Crystal & Symmetry & Case & Method & Remark & Calculated band gap [eV] & expt. \\
\hline
Ni2PtTi & P4/mmm & biaxial ε∥ = +3%, (001) plane & HSE06 & - & 0.00 & - \\
Lu2S3 & R-3m & biaxial ε∥ = +2%, (0001) plane & HSE06+D3 & - & 3.16 & unstrained Lu2S3 (R-3c): band gap = 3.44 eV (295 K, optical absorption edge) \\
GdTe2 & P4/nmm & - & mBEEF & - & 0.00 & - \\
HgMgS2 & R3m & - & LAK & - & 1.31 & - \\
MoNi3 & Pmmn & biaxial ε∥ = +2.4%, (010) plane & HSE06 & - & 0.00 & - \\
C13H6F3I2N & P2_12_12_1 & - & r²SCAN & - & 2.62 & - \\
AlAs7In6 & R3m & - & evGW@r2SCAN & - & 0.66 & - \\
CoNbSe2 & P-4m2 & biaxial ε∥ = +1.2%, (001) plane & vdW-DF-cx & - & 0.00 & - \\
HfVS4 & P-3m1 & - & MS-B86bl & - & 0.00 & - \\
Ba2O5Pd3 & Cmmm & under an applied pressure of 10 GPa & PBEsol & - & 0.00 & - \\
MnPd6Ta & P4/mmm & under an applied pressure of 15 GPa & r2SCAN-L & - & 0.00 & - \\
ClCr2ITe2 & Pmm2 & at the lattice parameters of Cr2Se2ClI & r2SCAN+rVV10 & - & 0.00 & - \\
LiMgPbPt & F-43m & - & rMS-RPBEl & - & 0.00 & - \\
C15H10O2 & P-1 & under an applied pressure of 3 GPa & rVV10 & - & 1.40 & - \\
NaO2Br & C2/c & - & HSE06 & - & 3.19 & - \\
InAl4N2P3 & R3m & +2% biaxial strain in the (0001) plane & vdW-DF & doubtful: the gap is so narrow that the bands may be crossed or inverted & 0.11 & - \\
O2Se2Sr2Zr & I4/mmm & at the lattice parameters of Sr2ZrO2S2 & HSE06 & - & 2.69 & - \\
C2TaW2 & P6_3/mmc & - & LDA & - & 0.00 & - \\
CaLa2O6Si & R-3 & - & HSE06 & - & 6.17 & - \\
AgAs4BC4 & P-43m & - & GW (G0W0@HSE06) & - & 4.95 & - \\
Al5Co4Cu & R-3m & biaxial ε∥ = +3%, (0001) plane & WC & - & 0.00 & - \\
InPd2Ta & P4/mmm & - & AM05 & - & 0.00 & - \\
Ca2O6SbSc & P4/mmm & - & MS2 & - & 1.94 & - \\
In4Sb2Se9 & Cm & - & HSE06+D3(BJ) & - & 0.49 & - \\